PET-OMAD-S (machine-learned potential) run on Sr3MgSe4 in Pm-3m finished: bulk modulus = 46 GPa
RPBE run on zinc silicon nitride in P3m1, trigonal, (11-20) facet, 6.2 Å thick (remark: doubtful: it includes the strain energy of another functional's geometry) finished: surface energy = 0.95 J/m²
r2SCAN run on intermetallic AgAu₇ in Fm-3m, cubic, neutral vacancy on the Au sublattice (VAu) (next to 2 Ag and 10 Au), 32 atoms per supercell finished: mean outward shift of the defect site's first shell of neighbours = -0.054 Å, largest shift of a host atom = 0.075 Å
PBEsol run on intermetallic RuCo₃Ni₂ in Pmmm, orthorhombic, (110) facet, 4.1 Å thick finished: density of states within about 0.2 eV of the Fermi level = 1.526 states/eV per atom, spin polarisation near the Fermi level = -25.62 %, largest spin moment on one atom = 1.731 μB
HSE03 run on Zn₂HgCdP₂Br₂ in Pmm2, orthorhombic finished: computed band gap = 1.99 eV
rev-vdW-DF2 run on WMo₃Te₈ (tungsten molybdenum telluride) in P-6m2, hexagonal, neutral vacancy on the Te sublattice (VTe) (site 2 of 4), 36 atoms per supercell finished: net spin moment of the cell = 1.972 μB, largest spin moment on one atom = 0.579 μB
r²SCAN+rVV10 run on MoWSe₂S₂ in P3m1, trigonal finished: computed widest gap near the Fermi level = 0.585 eV, computed gap between filled and empty levels = 0.585 eV [experiment: MoWSe2S2 (alloy, P63/mmc): optical gap = 1.74 eV (nanostructure, UV-Vis absorbance)]
PBE0@PBE run on rock-salt KCl in Fm-3m, (001) surface, 9.3 Å film finished: computed band gap = 6.98 eV [experiment: bulk KCl (rocksalt, Fm-3m): band gap = 8.4 eV]
PBE run on Al₆C₃SeS₂ in P31m, trigonal, (10-10) facet, 5.2 Å thick (remark: doubtful: it includes the strain energy of another functional's geometry) finished: surface energy = 1.29 J/m²
PBEsol run on ZrO2 in Pca21, (100) surface, 7.9 Å film finished: electron affinity = 3.75 eV [experiment: ZrO2 (phase not stated): electron affinity = 2.5 eV]
SevenNet-0 (machine-learned potential) run on TiTaW2 in Cmm2 (remark: without LO-TO splitting) finished: highest zone-center phonon frequency = 226 cm⁻¹
r2SCAN run on cubic palladium diselenide, (111) facet, 11.0 Å thick finished: density of states within about 0.2 eV of the Fermi level = 0.676 states/eV per atom
HSE06@PBE run on B1 silver chloride, (001) facet, 16.3 Å thick finished: computed smallest direct gap = 3.775 eV [experiment: bulk AgCl (Fm-3m): smallest direct gap = 5.15 eV]
HSE06 run on rhombohedral aluminum carbide, neutral vacancy on the C sublattice (VC) (6-fold site), -1.5% biaxial strain in the (0001) plane, 28-atom supercell (remark: doubtful) finished: net spin moment of the cell = 0.250 μB, largest spin moment on one atom = 0.005 μB
MACE-MPA-0+D3(BJ) (machine-learned potential) run on In₄GaAs₅ (indium gallium arsenide) in Cm, monoclinic, neutral In self-interstitial (Inᵢ), 30-atom host supercell, chemical potentials taken from the elemental phases finished: formation energy = 2.43 eV
PBEsol run on BiRu₃Hf₃AsP in P-6, hexagonal finished: formation energy = -0.67 eV per atom
HSE06 run on TiO2 in P3221, (10-11) surface, 7.8 Å film finished: computed band gap = 5.07 eV [experiment: bulk TiO2 (phase not stated): band gap = 3.2 eV (pure)]
revTPSS run on bismuth telluride, 2D sheet finished: electron affinity = 4.35 eV
r2SCAN run on zinc-blende gallium arsenide in F-43m, cubic, (110) facet, 6.1 Å thick finished: electron affinity = 4.74 eV [experiment: electron affinity = 4.07 eV (single crystal, (110) face, photoelectric threshold minus gap)]
MACE-MPA-0 (machine-learned potential) run on SnGe in R-3m, (0001) surface, 21.5 Å film, hydrogen-capped finished: surface energy relative to the bulk and H2 molecules = 0.306 J/m²
WC run on ReHfS₂Te₂ in Imm2, orthorhombic, (110) facet, 5.3 Å thick finished: electron affinity = 4.58 eV
PBEsol run on Al₂PAs in P-4m2, tetragonal, neutral vacancy on the Al sublattice (VAl), 32 atoms per supercell (remark: doubtful: the moment doesn't fit the electron count, so bands are partly filled on this k-mesh) finished: net spin moment of the cell = 1.667 μB, largest spin moment on one atom = 0.162 μB
PBEsol run on HfZnO₃ (hafnium zinc oxide) in R32, rhombohedral, neutral O self-interstitial (Oᵢ), 40-atom host supercell, chemical potentials taken from the elemental phases finished: formation energy = 0.89 eV
r2SCAN run on MoGeSi in I4mm finished: density of states within about 0.4 eV of the Fermi level = 0.147 states/eV per atom